Simulation summary

When LiPt4Sn7 (space group P-43m) is calculated with r²SCAN, the incompressibility is 101 GPa. When rutile germania (space group P4_2/mnm) is calculated with r²SCAN, the r2SCAN-calculated ε_inf is 3.99. Experiment gives GeO2 (P42/mnm) an electronic permittivity of 4.1 (in the basal plane). When La7O24Sc8Th (space group Pm) is calculated with HSE06, the mass density is 6.10 g/cm^3 and the energy relative to competing phases is 44 meV per atom. When ZnAl6As4Se4 (space group P-421m) is calculated with HSE06, the computed electronic band gap is 2.36 eV. We ran r²SCAN on a CInZr2(10-14) slab (space group R-3m) and found that its specific surface energy is 1.52 J/m^2. When SrMg2Cl6 (space group P-31m) is calculated with r²SCAN, the shear modulus of elasticity is 16 GPa and the Young's modulus of elasticity is 42 GPa. When B4CN3Rb (space group P6_3/mmc) is calculated with r²SCAN, the volume is 14.2 Å3/atom. When GeTe5Zn4 (space group I-4) is calculated with r2SCAN+rVV10, the shear modulus of elasticity is 4 GPa and the Young's modulus of elasticity is 12 GPa. We ran r²SCAN on B4CsO6 (space group P2_1/c) and found that its E_form is -2.42 eV/atom. We ran r²SCAN on Mg11S16ScZn4 (space group I4/mmm) and found that its E_form is -1.45 eV/atom. When the (111) surface of Ta2NiOs3Rh2 (space group P4mm) (no spin) is calculated with r²SCAN, the specific surface energy is 2.96 J/m^2. When ZnSn(BO3)2 (space group R-3) is calculated with r²SCAN, the volume is 9.6 Å3/atom. We ran r²SCAN on BBiO5Te (space group P-1) and found that its net spin moment is 0.00 μ_B/atom. We ran r2SCAN+rVV10 on HN2Ta (space group R3m) and found that its E_form is -0.88 eV/atom. We ran r²SCAN on Cd3Na14O20Sb4 (space group P1) and found that its shear modulus of elasticity is 39 GPa and its Young's modulus of elasticity is 101 GPa. When magnesium selenide (space group I4/m) (ion: Mn2+) is calculated with r2SCAN+U, scaled to measurement, the E_em(Mn²⁺) from r²SCAN+U is 1.78 eV.